Computed values

crystal  space group  lab value  functional  remark  result
B1 caesium hydride  -  bulk modulus 8 GPa (NaCl structure)  BLYP  -  bulk elastic modulus 8 GPa
bcc barium metal  -  shear modulus 4.9 GPa (bcc), Young's modulus 12.65 GPa (polycrystal, 298 K), Poisson's ratio 0.28 (bcc), C11 12.6 GPa (single crystal), C12 8 GPa (single crystal)  r2SCANh  -  aggregate shear modulus 5.91 GPa; E (polycrystalline average) 14.4 GPa; Poisson's ratio of a randomly oriented polycrystal 0.217; elastic constant C11 12.4 GPa; elastic constant C12 6.5 GPa; elastic constant C13 6.5 GPa
lithium metagermanate (Li2GeO3)  Cmc21  -  r2SCANh  without LO-TO splitting  ω_max(Γ) 825 cm-1
rhenium monosilicide (ReSi)  P213  volume 13.61 Å³/atom (diffraction)  BLYP  -  volume 14.5 Å^3/atom